Calculations on SbTaBi2F2 [P-6m2, #187] with PBE+D3(BJ) yield a volume of 20.3 Å3/atom.
With PET-OMat-S+D3(BJ) (machine-learned potential), we obtain for TiSn2SSe5 [P3m1] (+1.5% uniaxial strain along [11-20]) a volume of 23.8 Å3/atom.
Calculations on Ga2AlN3 [P3m1] with PET-OMat-S (machine-learned potential) yield a volume of 11.4 Å3/atom.
Calculations on CdZnTe2 [P-4m2] (+1.6% uniaxial strain along [001]) with PBEsol yield a volume of 30.8 Å3/atom.
With CHGNet 0.3.0 (machine-learned potential), we obtain for FePt2Cu [Pmmm, #47] (+1% [010] uniaxial strain) a volume of 14.0 Å3/atom.
Measurements on HfGeO4 (I41/a) at ambient pressure find a volume of 10.34 Å³/atom (diffraction). With PBEsol, we obtain for HfGeO4 [I-4m2, #119] (P = 6 GPa) (remark: doubtful) a volume of 12.0 Å3/atom.
With PBE, we obtain for BaSrTi2O6 [P4/mmm, #123] (+1.5% biaxial strain parallel to (001)) a volume of 12.9 Å3/atom.
Calculations on NbCoAl2 [I-4m2] with PBEsol yield a volume of 14.2 Å3/atom.
Calculations on InGa2Al2N5 [R3m, #160] (-1.6% biaxial strain parallel to (11-20)) with PET-OMat-S (machine-learned potential) yield a volume of 11.8 Å3/atom.
Calculations on AuAg8In2Sb [Amm2, #38] (+0.8% biaxial strain parallel to (001)) with MACE-MPA-0 (machine-learned potential) yield a volume of 19.7 Å3/atom.
Calculations on Ti2WMoSi4 [Pm, #6] (+1% biaxial strain parallel to (001)) with PET-MAD-S 1.6 (machine-learned potential) (remark: doubtful: it relaxed to a cell whose proportions differ from the given one's by over 8%) yield a volume of 14.5 Å3/atom.
Calculations on InB5N6 [P-62m, #189] (P = 6 GPa) with PET-OMAD-S+D3(BJ) (machine-learned potential) yield a volume of 9.0 Å3/atom.
Calculations on Sb8Se3Te [P3m1, #156] (-2.4% biaxial strain parallel to (0001)) with PBE yield a volume of 29.3 Å3/atom.
Experimentally, PbHfO3 (Pbam) has a volume of 14.10 Å³/atom (100 K, diffraction). Calculations on cubic PbHfO3 [Pm-3m, #221] with r2SCAN+rVV10 yield a volume of 14.0 Å3/atom.
With PBE+U, we obtain for Na4Cr6TlO12 [P-1] a volume of 11.7 Å3/atom.
Calculations on Al5N2P2As [Cm] with MACE-MPA-0 (machine-learned potential) yield a volume of 16.3 Å3/atom.
With PBEsol, we obtain for Cu2HfVO4 [P4/mmm, #123] (P = 4 GPa) a volume of 9.8 Å3/atom.
With MACE-MPA-0 (machine-learned potential), we obtain for SrCaRu2O6 [I-42m, #121] (+2.4% biaxial strain parallel to (001)) a volume of 12.5 Å3/atom.
Calculations on Er2Ni17B3 [R-3m, #166] with PBE yield a volume of 11.8 Å3/atom.
With SevenNet-l3i5 (machine-learned potential), we obtain for AlInN2 [R-3m, #166] a volume of 10.8 Å3/atom.
With CHGNet 0.3.0+D3(BJ) (machine-learned potential), we obtain for 4H-SnS2 [P6_3mc, #186] (+1.6% biaxial strain parallel to (0001)) a volume of 22.7 Å3/atom.
Calculations on TaWCo6 [P-6m2, #187] with EAM (force field) yield a volume of 12.2 Å3/atom.
With PET-OMat-S (machine-learned potential), we obtain for Sr2SbNbTe6 [P-3m1] a volume of 36.8 Å3/atom.
With PBE, we obtain for CaZrIn3Sn3 [P4mm, #99] a volume of 25.3 Å3/atom.
Calculations on TaWMoN3 [P3m1, #156] with PBEsol yield a volume of 10.2 Å3/atom.
With PET-OMAD-S (machine-learned potential), we obtain for ZrSnHf2Si2O12 [C2] (-2% uniaxial strain along [010]) a volume of 20.2 Å3/atom.
Calculations on rock-salt SnP [Fm-3m] (+3% uniaxial strain along [001]) with PBE+D3(BJ) yield a volume of 21.9 Å3/atom.
With PBE, we obtain for SnGeBi2Te5 [P1, #1] (56% unlike-species pairs, P1 ordering) a volume of 35.3 Å3/atom.
With SevenNet-0 (machine-learned potential), we obtain for HfTiO4 [P-42_1m, #113] a volume of 11.7 Å3/atom.
Calculations on Fe9PtPd2 [P4/mmm] (+1% biaxial strain in the (001) plane) with MACE-MPA-0 (machine-learned potential) yield a volume of 13.0 Å3/atom.
With SevenNet-0 (machine-learned potential), we obtain for MgCdZnO3 [P3m1, #156] (-2% biaxial strain parallel to (11-20)) a volume of 10.9 Å3/atom.
With LDA, we obtain for InAl2 [I4/mmm, #139] (P = 4 GPa) a volume of 17.8 Å3/atom.